Benchmark for Ba3Gd2P4S16 (Pbcn)

Volume. In the lab it is 24.87 Å³/atom (293 K, diffraction). Calculations give 28.18 Å³/atom with BLYP, 24.66 Å³/atom with HSEsol, 25.56 Å³/atom with DFT-r2SCAN, 25.91 Å³/atom with DFT-HSE06, 27.55 Å³/atom with revPBE, 23.95 Å³/atom with revPBE+D3, 25.04 Å³/atom with r²SCAN+D4, 27.52 Å³/atom with B3LYP, 25.86 Å³/atom with PBE0, 23.95 Å³/atom with HSE06+D3, 27.31 Å³/atom with vdW-DF2, 24.28 Å³/atom with DFT-PBEsol, 26.1 Å³/atom with DFT-PBE and 23.23 Å³/atom with DFT (LDA).